PBE+U gives Gd₃Pt₃Ga₈ (Immm) a calculated gap between filled and empty bands at the mesh's k-points, which can be wider than the band gap (0 if under 0.1 eV) of 0.00 eV.
PBE predicts that Bi₂RuFeO₆ (R3) (ε_biax = -2% in the (0001) plane) has a spin polarisation near the Fermi level of 35.33 % and a largest spin moment on one atom of 3.565 μB.
GFN1-xTB (tight binding) gives LiC₆ (P6/mmm) (ε_biax = +1.5% in the (0001) plane) (remark: without LO-TO splitting) a highest zone-center phonon frequency of 1290 cm⁻¹. Experiment gives unstrained LiC6 (P6/mmm) a highest zone-centre phonon of 1595 cm⁻¹ (Raman).
PET-OMat-S (machine-learned potential) predicts that Ge₂Sb₂S₅ (P-3m1) (remark: doubtful: it includes the strain energy of another functional's geometry) has a formation energy of -0.21 eV per atom.
MACE-MPA-0 (machine-learned potential) gives V₂Si₃C₅ (P3m1) a shear modulus (Hill average) of 81.73 GPa, a Young's modulus (Hill average) of 212.4 GPa, an elastic constant C11 of 335.3 GPa, an elastic constant C12 of 128.4 GPa, an elastic constant C13 of 109.9 GPa and an elastic constant C33 of 246.0 GPa.
PBEsol gives Cu₂CdSnTe₄ (I-42m) (under 0.5 GPa pressure) a volume of 29.2 Å³ per atom.
r2SCAN gives rutile-type SiO₂ (remark: doubtful) a hole mass (harmonic mean over directions) of 1.246 m_e.
rigid-ion Morse (force field) predicts that ZrO2 (P42/nmc) (-3.6% biaxial strain in the (001) plane, other dimensions held) (remark: doubtful; without LO-TO splitting) has a highest zone-center phonon frequency of 831 cm⁻¹. When unstrained ZrO2 (tetragonal, P42/nmc) is measured, the highest zone-centre phonon is 648 cm⁻¹ (powder, Raman spectroscopy).
PBE predicts that Pb₄SeTe₃ (R-3m) has a calculated band gap of 0.69 eV.
PET-MAD-S 1.6 (machine-learned potential) predicts that WC-type TaAs has a lowest optical phonon at the zone centre (negative if imaginary) of 236.6 cm⁻¹.
LDA predicts that In2GaNAs2 (P3m1) has a density of states within about 0.2 eV of the Fermi level of 0.117 states/eV per atom.
LDA gives ZrTaTe₄ (P-3m1) a density of states within about 0.2 eV of the Fermi level of 0.542 states/eV per atom.
PBEsol predicts that HfZr₃O₈ (P-4m2) (ε_biax = +0.8% in the (110) plane) has a strain normal to the (110) plane of -0.331 %.
PBEsol gives NbRu₂Al (Fm-3m) (under 4.5 GPa pressure) a lattice constant a of 6.087 Å, a density of 9.482 g/cm³, a mean distance to the nearest neighbour of 2.636 Å, a shortest distance from Ru to its first shell of neighbours of 2.636 Å, a longest distance from Ru to its first shell of neighbours of 2.636 Å and a change in volume of -1.712 %. When NbRu2Al (Fm-3m) at ambient pressure is measured, a = 6.135 Å (diffraction).
PBEsol predicts that Mg₄Se₃Te (P3m1) has an elastic Debye temperature of 218.1 K.
rev-vdW-DF2 predicts that Sn₄C₃Ge (R3m) has a volume of 19.0 Å³ per atom.
PBEsol predicts that SrTiO₃ (Pm-3m) (in the SrHfO₃ lattice) has a mean electron effective mass of 0.63 electron masses. In experiments on SrTiO3 (Pm-3m), the electron mass is 1.8 mₑ (roughly, a density-of-states mass, at light doping, below 9 K, from the electronic specific heat, on Nb-doped single crystals).
PW91 predicts that WZ GaAs (remark: without LO-TO splitting) has a highest zone-center phonon frequency of 258 cm⁻¹. Measurements on GaAs (P63mc) find a highest zone-centre phonon of 267 cm⁻¹ (nanostructure, Raman scattering at room temperature).
PBE gives CoZn (P-6m2) (+1.5% biaxial strain in the (0001) plane) a volume of 12.5 Å³ per atom.
r2SCAN gives BaCaHf₂O₆ (P4/mmm) (remark: doubtful) a hole mass (harmonic mean over directions) of 1.232 m_e.
GFN1-xTB (tight binding) predicts that W7Mo (P-4m2) (-0.8% uniaxial strain along [001]) has a volume of 17.7 Å³ per atom.
MACE-MPA-0 (machine-learned potential) predicts that PtNi3Ge4 (R3) has a formation energy of -0.20 eV per atom.
PBEsol predicts that Ba₂PbSnO₆ (P4/mmm) (under uniaxial strain of +1.5% in the [100] direction) (remark: doubtful) has a density of states within about 0.2 eV of the Fermi level of 0.054 states/eV per atom.
PBEsol predicts that Li₆CdIn₅ (P3m1) (ε_biax = -1.6% in the (0001) plane) has a volume of 18.4 Å³ per atom.
PBE gives La₂ScAlO₆ (R-3) (remark: doubtful) a mean electron effective mass of 1.35 electron masses.
PET-MAD-S 1.6 (machine-learned potential) gives SrAg₄CTe (R3m) a lowest optical phonon at the zone centre (negative if imaginary) of -113.9 cm⁻¹.
r2SCAN gives BaSrHfTiO₆ (P4/nmm) (under biaxial strain of -2.25% in the (001) plane, other dimensions fixed) (remark: doubtful) a mean electron effective mass of 0.69 electron masses.
PBE gives InGaP2 (P3m1) a lowest optical phonon at the zone centre (negative if imaginary) of 61.16 cm⁻¹.
GFN1-xTB (tight binding) predicts that SnGe (P6₃mc) has an energy relative to the R-3m structure of -48.09 meV/atom.
EAM (force field) predicts that CuZr (Cm) (ε_biax = +1.2% in the (100) plane) (remark: doubtful: it relaxed to a cell whose proportions differ from the given one's by over 8%) has a volume of 18.4 Å³ per atom.
PET-OMAD-S (machine-learned potential) gives Nb₂Cr₂CN (P4mm) (ε_biax = -2.25% in the (001) plane) a volume of 10.8 Å³ per atom.
PBE gives InCuO (Pma2) (under 6 GPa pressure) a calculated band gap of 0.00 eV.